{"compound": "HfSi4Ti", "space_group": "#38", "system": "-1% equibiaxial strain in (010)", "method": "PBE", "lattice parameter a [Å]": 3.582, "unit-cell parameter b [Å]": 3.638, "length of lattice vector c [Å]": 13.98, "calculated density [g/cm3]": 6.174, "mean nearest-neighbour (NN) spacing [Å]": 2.531, "shortest center-to-vertex distance in the Si coordination polyhedron [Å]": 2.401}
{"compound": "niobium mononitride (NbN)", "space_group": "#225", "system": "pressure: 1.5 GPa", "experiment": "NbN (B1 (NaCl), Fm-3m) at ambient pressure: density = 8.43 g/cm³; NbN (B1, Fm-3m) at ambient pressure: a = 4.375 Å", "method": "PBEsol", "lattice parameter a [Å]": 4.365, "calculated density [g/cm3]": 8.539, "mean nearest-neighbour (NN) spacing [Å]": 2.183, "shortest center-to-vertex distance in the N coordination polyhedron [Å]": 2.183, "distance from N to its farthest first-shell neighbor [Å]": 2.183, "volumetric strain [%]": -0.441}
{"compound": "Cd7MgSe3Te5", "space_group": "#8", "system": "uniaxial strain ∥ [010]: +0.5%", "method": "PBE", "lattice parameter a [Å]": 14.88, "unit-cell parameter b [Å]": 9.151, "length of lattice vector c [Å]": 7.877, "calculated density [g/cm3]": 5.221, "mean nearest-neighbour (NN) spacing [Å]": 2.748, "shortest center-to-vertex distance in the Mg coordination polyhedron [Å]": 2.666}
{"compound": "Bi2Sb4Te9", "space_group": "#164", "system": "-4.5% equibiaxial strain in (0001)", "method": "r2SCAN+D3(BJ)", "lattice parameter a [Å]": 4.121, "length of lattice vector c [Å]": 32.65, "calculated density [g/cm3]": 7.102, "mean nearest-neighbour (NN) spacing [Å]": 3.013, "shortest center-to-vertex distance in the Te coordination polyhedron [Å]": 2.960, "distance from Te to its farthest first-shell neighbor [Å]": 3.209}
{"compound": "GaK2NaP2", "space_group": "#72", "experiment": "a = 6.613, b = 14.49, c = 6.401 Å (diffraction, on the paper's own axes), density = 2.521 g/cm³ (orthorhombic, X-ray density)", "method": "PBE", "lattice parameter a [Å]": 6.648, "unit-cell parameter b [Å]": 14.63, "length of lattice vector c [Å]": 6.435, "calculated density [g/cm3]": 2.471, "mean nearest-neighbour (NN) spacing [Å]": 2.804, "shortest center-to-vertex distance in the P coordination polyhedron [Å]": 2.481}
{"compound": "SSe2Zn3", "space_group": "#119", "method": "PBEsol", "lattice parameter a [Å]": 3.922, "length of lattice vector c [Å]": 16.62, "calculated density [g/cm3]": 5.016, "mean nearest-neighbour (NN) spacing [Å]": 2.387, "shortest center-to-vertex distance in the S coordination polyhedron [Å]": 2.345, "distance from S to its farthest first-shell neighbor [Å]": 2.345}
{"compound": "In2PSb", "space_group": "#156", "system": "pressure: 3 GPa", "method": "LDA", "lattice parameter a [Å]": 4.255, "length of lattice vector c [Å]": 7.060, "calculated density [g/cm3]": 5.735, "mean nearest-neighbour (NN) spacing [Å]": 2.561}
{"compound": "Cd2AsCl", "space_group": "R3m", "method": "PBE+D3(BJ)", "lattice parameter a [Å]": 4.454, "length of lattice vector c [Å]": 20.40, "calculated density [g/cm3]": 4.764, "mean nearest-neighbour (NN) spacing [Å]": 2.615}
{"compound": "GaInNi4", "space_group": "#187", "method": "LDA", "lattice parameter a [Å]": 4.077, "length of lattice vector c [Å]": 5.008, "calculated density [g/cm3]": 9.659, "mean nearest-neighbour (NN) spacing [Å]": 2.377}
{"compound": "LiNaS2", "space_group": "#156", "system": "+1% equibiaxial strain in (0001)", "method": "PBEsol", "lattice parameter a [Å]": 4.263, "length of lattice vector c [Å]": 9.807, "calculated density [g/cm3]": 2.024, "mean nearest-neighbour (NN) spacing [Å]": 2.453, "shortest center-to-vertex distance in the Na coordination polyhedron [Å]": 2.688, "distance from Na to its farthest first-shell neighbor [Å]": 2.877}
{"compound": "Al2Ge2Y", "space_group": "#164", "experiment": "a = 4.205, c = 6.699 Å (diffraction)", "method": "PBEsol", "lattice parameter a [Å]": 4.237, "length of lattice vector c [Å]": 6.538, "calculated density [g/cm3]": 4.707, "mean nearest-neighbour (NN) spacing [Å]": 2.615}
{"compound": "Ge2PbSi", "space_group": "#115", "system": "-1% equibiaxial strain in (001)", "method": "r2SCAN", "lattice parameter a [Å]": 4.113, "length of lattice vector c [Å]": 6.069, "calculated density [g/cm3]": 6.155, "mean nearest-neighbour (NN) spacing [Å]": 2.503, "shortest center-to-vertex distance in the Ge coordination polyhedron [Å]": 2.445, "distance from Ge to its farthest first-shell neighbor [Å]": 2.676}